First-principles data

At the vdW-DF-cx level, ordered CdS$_{0.25}$Se$_{0.5}$Te$_{0.25}$ in Amm2, orthorhombic (at 4 gigapascals) shows a volume of 26.9 Å³/atom. According to HSE06, gallium orthotantalate in P$\bar{4}$2$_{1}$m, tetragonal has a volume of 10.8 Å³/atom. According to r²SCAN+D3(BJ), C$_{8}$H$_{8}$I$_{4}$ in P2$_{1}$/c, monoclinic (uniaxial strain ∥ [010]: +1%) has a volume of 15.4 Å³/atom. According to HSE06, HfScSrBaO$_{6}$ in F$\bar{4}$3m, cubic has a volume of 14.3 Å³/atom. At the PBEsol level, ordered In$_{0.25}$Ga$_{0.75}$P$_{0.75}$Sb$_{0.25}$ in P3m1, trigonal shows a volume of 23.4 Å³/atom. According to PBEsol, Ga$_{4}$Ni$_{4}$Ru$_{3}$FeMn$_{4}$ in P$\bar{4}$3m, cubic has a volume of 12.2 Å³/atom. According to HSE06, Sn$_{3}$CuAg$_{8}$ in P3m1, trigonal has a volume of 19.8 Å³/atom. At the r2SCAN level, Cu$_{2}$GdO$_{4}$ in I4$_{1}$/a, tetragonal shows a volume of 11.1 Å³/atom. At the r2SCAN level, NiRu3Co2 in Amm2 (+1.5% biaxial strain in the (100) plane) shows a volume of 12.5 Å³/atom. At the GFN1-xTB (tight binding) level, ordered In$_{0.5}$Al$_{0.5}$P$_{0.5}$As$_{0.5}$ in P3m1, trigonal (uniaxial strain ∥ [1$\bar{1}$00]: +3%) shows a volume of 23.8 Å³/atom. According to PET-OMat-S (machine-learned potential), NiCoNb$_{2}$Si$_{2}$ in R$\bar{3}$m, rhombohedral has a volume of 15.5 Å³/atom. According to r2SCAN, indium monoantimonide in P4$_{2}$/mnm, tetragonal has a volume of 37.2 Å³/atom. Experiment gives InSb (F-43m) a volume of 33.98 Å³/atom (diffraction). At the HSE06 level, Cr$_{2}$SrKRbO$_{8}$ in R3m, rhombohedral (biaxially strained by +1.5% in the (0001) plane) shows a volume of 16.2 Å³/atom. At the PBEsol level, GeSi$_{2}$O$_{6}$ in C222, orthorhombic shows a volume of 14.9 Å³/atom. According to PBEsol, Ir$_{7}$Ge$_{2}$Si$_{2}$ in P3m1, trigonal has a volume of 15.0 Å³/atom. At the rVV10 level, C4H8I4Sn in P-421c (at 3 GPa) shows a volume of 16.0 Å³/atom. In the lab, C4H8I4Sn (P-421c) at ambient pressure shows a volume of 19.25 Å³/atom (298 K, diffraction). According to r2SCAN, Al$_{2}$Y$_{6}$O in Fm$\bar{3}$m, cubic has a volume of 24.3 Å³/atom. According to SevenNet-l3i5 (machine-learned potential), Ga$_{2}$Sc$_{3}$Na$_{3}$N$_{6}$ in P$\bar{6}$, hexagonal (biaxially strained by +1.6% in the (0001) plane) has a volume of 14.1 Å³/atom. According to PBEsol, HgCaKSb in P$\bar{4}$3m, cubic has a volume of 30.1 Å³/atom. At the MACE-MPA-0 (machine-learned potential) level, ordered Cd$_{0.5}$Hg$_{0.5}$Se$_{0.25}$Te$_{0.75}$ in P3m1, trigonal shows a volume of 35.5 Å³/atom. According to PET-OMat-S (machine-learned potential), Pb2BeSTe2 in I4/mmm (at 4.5 GPa) has a volume of 27.3 Å³/atom. According to CAM-B3LYP, stannite ZnAg$_{2}$SiSe$_{4}$ has a volume of 24.7 Å³/atom. At the r2SCAN level, La2TiZnAs2O2 in P-4m2 (+1.5% uniaxial strain along [100]) shows a volume of 19.4 Å³/atom. At the r2SCAN level, GaCu$_{2}$Ni$_{3}$ in Cmmm, orthorhombic shows a volume of 11.2 Å³/atom.